1. Mg₃(SO₄)₂(OH)₂ [P4₃2₁2, No. 96]: DFT (r2SCAN) n(H 1s) per atom summed over filled states 0.3, mean energy of the filled hydrogen 1s states measured from the valence band edge -4.51 eV, n(S 3p) per atom summed over filled states 1.2, mean energy of the filled sulfur 3p states measured from the valence band edge -6.18 eV, n(O 2p) per atom summed over filled states 5.1, mean energy of the filled oxygen 2p states measured from the valence band edge -2.66 eV
2. Ru-Ir-Pd-Pt compound RuIrPdPt [P4mm, No. 99]: DFT (r2SCAN) calculated band gap including spin-orbit coupling 0.00 eV
3. Ba2AuGa [R3m]: r2SCAN+rVV10 absorptive part of the interband relative permittivity at 3 eV 3.0, absorptive part of the interband relative permittivity at 5 eV 4.7
4. Y₆PSe₃S₂ [C2/m, No. 12]: DFT (r2SCAN) ρ × λ (worst axis) 33.1 ×10⁻¹⁶ Ω m²
5. Mn-Au-Al compound MnAu₄Al [C2/m, No. 12]: DFT (r2SCAN) C46 2.7 GPa
6. Sr-Ni compound Sr₃Ni [Cmcm, No. 63]: r2SCAN+rVV10 Bader partial charge averaged over Sr sites 0.78 e, Bader partial charge averaged over Ni sites -2.35 e
7. bismuth gallium telluride (BiGaTe₃) [P2₁/m, No. 11]: r2SCAN+rVV10 (remark: elastically unstable) C11 38.1 GPa, C12 7.7 GPa, C13 7.2 GPa, C22 56.5 GPa, C23 10.1 GPa, C33 40.4 GPa
8. Y-Pt-Au compound Y₃Pt₂Au [P4/mmm, No. 123]: DFT (r2SCAN) calculated band gap including spin-orbit coupling 0.00 eV
9. Er-Cd compound ErCd₂ [P6/mmm, No. 191]: DFT (r2SCAN) first-neighbor distance r(Cd–Cd) 2.82 Å, nearest-neighbour Er–Cd distance 3.30 Å
10. Sc-Cu-Ga compound Sc₃CuGa₅ [P-62m, No. 189]: DFT (r2SCAN) n(Sc 3d) per atom summed over filled states 1.9, centroid of the occupied Sc 3d PDOS (EF = 0) -2.06 eV, n(Cu 3d) per atom summed over filled states 9.7, centroid of the occupied Cu 3d PDOS (EF = 0) -4.02 eV, n(Ga 4s) per atom summed over filled states 1.1, centroid of the occupied Ga 4s PDOS (EF = 0) -7.21 eV
11. SrLaMg [I4mm]: DFT (r2SCAN) unsigned quadrupole coupling constant (QCC) of La 4.57 MHz, La NQR frequency ν_NQR (highest line) 0.980 MHz, magnesium electric field gradient (Vzz) 0.34 ×10²¹ V/m², electric field gradient asymmetry η at the magnesium nucleus 0.00, unsigned quadrupole coupling constant (QCC) of Mg 1.64 MHz, Mg NQR frequency ν_NQR (highest line) 0.491 MHz
12. Sc-Hf-Ni compound ScHfNi₁₀ [Pmmm, No. 47]: DFT (r2SCAN) μ_Sc -0.09 Bohr magnetons, μ_Hf -0.08 Bohr magnetons
13. YRu₂Ge₂B [P4/mmm, No. 123]: DFT (r2SCAN) yttrium electric field gradient (Vzz) -3.46 ×10²¹ V/m², electric field gradient asymmetry η at the yttrium nucleus 0.00, ruthenium electric field gradient (Vzz) 4.03 ×10²¹ V/m², electric field gradient asymmetry η at the ruthenium nucleus 0.70, unsigned quadrupole coupling constant (QCC) of Ru 44.9 MHz, Ru NQR frequency ν_NQR (highest line) 12.5 MHz
14. francium silver protactinium sulfide (FrAgPaS₃) [Cmcm, No. 63]: r2SCAN+rVV10 average QTAIM atomic volume of Fr 40.5 Å³, average QTAIM atomic volume of Ag 19.6 Å³, average QTAIM atomic volume of Pa 20.2 Å³, average QTAIM atomic volume of S 30.0 Å³
15. lithium oxide (Li₂O) [Pnma, No. 62]: hybrid DFT (HSE06) calculated smallest valence-to-conduction band separation at the same k-point 7.48 eV, calculated band gap including spin-orbit coupling 7.48 eV [observed: Li2O (Fm-3m): optical gap = 6.6 eV (optical absorption)]
16. Ag2BiO3 [Pnna]: DFT (r2SCAN) electronic DOS at the Fermi energy 0.055 per eV per atom
17. Zr5TiPd4 [P4/mmm]: DFT (r2SCAN) CIELAB lightness L* 80, a* value 2, color parameter b* 13, chroma (C*ab) 13
18. rubidium barium iridium oxide (RbBa₂IrO₄) [I4/mmm, No. 139]: DFT (r2SCAN) nearest-neighbour Ir–O distance 1.96 Å, nearest-neighbour Rb–O distance 2.58 Å, nearest-neighbour Ba–O distance 2.91 Å
19. AgMnVCl6 [P-31c]: r2SCAN+U enthalpy of formation -1.34 eV per atom
20. FrHgF3 [Pm-3m]: r2SCAN shifted to the HSE06 gap α at 589 nm (direct transitions only) 0.00 per μm, maximum theoretical PV efficiency for a 0.5-micrometer-thick absorber (direct absorption only) 0.0 %
21. Li₂ErSbS₄ [P2/m, No. 10]: hybrid DFT (HSE06) (remark: 4f levels left out) calculated band-gap energy 2.04 eV
22. cesium thallium manganese bromide (CsTl₂MnBr₅) [I4/mcm, No. 140]: r2SCAN+U+rVV10 n(Cs 5p) per atom summed over filled states 6.0, mean energy of the filled cesium 5p states measured from the valence band edge -6.86 eV, n(Tl 6s) per atom summed over filled states 1.9, mean energy of the filled thallium 6s states measured from the valence band edge -3.47 eV, n(Tl 6p) per atom summed over filled states 0.8, n(Mn 3d) per atom summed over filled states 5.2
23. C₂H₈NNaO₆P₂ [P-1, No. 2]: r2SCAN+rVV10 Bader partial charge averaged over Na sites 0.90 e, Bader partial charge averaged over C sites -0.43 e, Bader partial charge averaged over P sites 3.64 e, Bader partial charge averaged over O sites -1.53 e, Bader partial charge averaged over N sites -1.17 e, Bader partial charge averaged over H sites 0.38 e
24. Sc-V-Cu-Al compound ScVCu₄Al₂ [P4/mmm, No. 123]: DFT (r2SCAN) total magnetic moment per atom 0.00 μ_B/atom
25. rubidium thallium zinc chloride (Rb₂TlZnCl₅) [I4/mcm, No. 140]: r2SCAN+rVV10 Bader partial charge averaged over Rb sites 0.86 e, Bader partial charge averaged over Tl sites 0.79 e, Bader partial charge averaged over Zn sites 1.16 e, Bader partial charge averaged over Cl sites -0.73 e
26. lanthanum nickel antimonide (La₄Ni₃Sb₈) [I-42m, No. 121]: r2SCAN+rVV10 average QTAIM atomic volume of La 22.7 Å³, average QTAIM atomic volume of Ni 14.8 Å³, average QTAIM atomic volume of Sb 31.3 Å³
27. ordered Na₂ZnGe₀.₅Si₀.₅ [Amm2, No. 38]: DFT (r2SCAN) CIELAB lightness L* 77, a* value -4, color parameter b* -2, chroma (C*ab) 4
28. HfZr3C2S2 [P3m1]: DFT (r2SCAN) bulk modulus 175 GPa
29. Ca3Ni2Si4 [C2/m]: DFT (r2SCAN) electronic DOS at the Fermi energy 0.44 per eV per atom
30. Sc4Ru5Sn [P4/mmm]: DFT (r2SCAN) absorptive part of the interband relative permittivity at 3 eV 13, absorptive part of the interband relative permittivity at 5 eV 12
31. K4CuAuSb2 [C2/m], 121Sb Mössbauer spectrum: r2SCAN+rVV10 Sb IS vs. InSb 1.25 mm/s, Sb quadrupole coupling constant -5.48 mm/s, antimony electric field gradient (Vzz) 12.5 ×10²¹ V/m², electric field gradient asymmetry η at the antimony nucleus 0.28
32. Hf-Ir-Au compound Hf₄IrAu [P4/mmm, No. 123]: DFT (r2SCAN) CIELAB lightness L* 77, a* value 0.00, color parameter b* 3, chroma (C*ab) 3